Relaxed structures from a DFT study of interstitial Fe in CdS (P63mc)

They can include metastable forms and reference structures, such as a clean host or a free molecule. Learned potentials proposed many of the starting structures, and made any amorphous part.

A periodic cell (Cd24FeS24, charge +3, atomic moments summing to 4.5 μB), relaxed in r2SCAN+rVV10 with forces of up to 0.10 eV/Å left:
49
Lattice="8.2872 0 -6.7361 -4.1436 7.1769 -6.7361 4.1436 7.1769 6.7361" pbc="T T T"
Fe 4.165 7.201 -11.668
S 4.16 4.761 -7.513
S 2.061 8.379 -7.516
S 6.243 8.401 -7.517
Cd 2.115 5.994 -6.722
Cd 6.19 6.013 -6.725
Cd 4.147 9.54 -6.725
S 8.312 2.197 -4.283
S -2.238 6.114 -4.286
S 6.432 13.285 -4.29
S 4.083 2.458 -4.208
S 6.203 5.941 -4.214
S 2.052 6.062 -4.212
S 8.32 9.491 -4.205
S 0.113 9.638 -4.213
S 4.244 9.594 -4.215
Cd 2.037 1.248 -3.37
Cd 0.124 4.762 -3.365
Cd 4.1 4.844 -3.355
Cd 8.291 4.91 -3.366
Cd 6.245 8.321 -3.35
Cd 2.168 8.432 -3.352
Cd 4.077 11.913 -3.364
Cd 6.032 1.336 -3.227
Cd -1.833 8.514 -3.229
Cd 8.312 11.743 -3.228
S 8.216 4.723 -0.869
S -0.014 4.901 -0.869
S 4.253 11.933 -0.866
S 2.051 1.204 -0.804
S 4.128 4.787 -0.839
S 10.39 8.348 -0.8
S 2.098 8.397 -0.837
S 6.24 8.36 -0.835
S 0.028 11.982 -0.808
Cd -0.007 2.529 -0.207
Cd 10.276 5.898 -0.208
Cd 2.193 13.116 -0.207
Cd 4.13 2.426 0.003
Cd 2.105 6.023 -0.013
Cd 6.175 5.986 -0.014
Cd 4.178 9.534 -0.01
Cd 8.287 9.528 0.007
Cd 0.056 9.574 0.009
S 2.111 5.927 2.529
S 6.287 6.048 2.527
S 4.103 9.604 2.532
Cd 4.23 4.838 3.364
Cd 2.1 8.313 3.369
